Formula  Space group  Case  experiment  Functional  V/N [A^3/atom]
ordered PbS₀.₂₅Se₀.₅Te₀.₂₅  P2/m  (001) plane strained biaxially by -0.8%  -  DFT (PBEsol)  28.8
Na2TeBr6  Fm-3m  -  -  PET-MAD-S 1.6+D3(BJ) (machine-learned potential)  31.9
AuPtTi₂  P4/mmm  -  -  MACE-MPA-0 (machine-learned potential)  16.2
ordered In₀.₂₅Al₀.₇₅As₀.₂₅Sb₀.₇₅  Cm  (001) plane strained biaxially by +1%  -  DFT (PBEsol)  29.0
AsBaPd  P6̄m2  -  -  DFT (LDA)  24.7
MgHgS2  R-3m  at 6 GPa  -  hybrid DFT (HSE06)  21.7
CoS  F4̄3m  -  CoS (P63/mmc): volume = 12.66 Å³/atom (diffraction)  OFR2  14.8
Bi₂LaPSbY₃  Pm  -  -  DFT (PBEsol)  28.9
NTi  P6̄m2  -  NTi (Fm-3m): volume = 9.49 Å³/atom (diffraction)  DFT (r2SCAN)  9.8
orthorhombic OsB2  Pmmn  at 1.5 GPa  OsB2 (Pmmn) at ambient pressure: volume = 9.18 Å³/atom (diffraction)  DFT (PBEsol)  9.0
ordered Cd₀.₇₅Zn₀.₂₅Se  R3m  -  -  HSEsol  26.5
BrIrTe  P3m1  -  -  r2SCAN+rVV10  25.7
ordered SrTe₀.₂S₀.₆Se₀.₂  Cm  -  -  DFT (r2SCAN)  30.2
RuCu8  I4/mmm  at 9 GPa  -  DFT (PBEsol)  11.1
Ca6HfSe8  Fm-3m  -  -  DFT (LDA)  25.4
BeK₂P₂Rb₂  R3m  -  -  PET-OMat-S (machine-learned potential)  34.9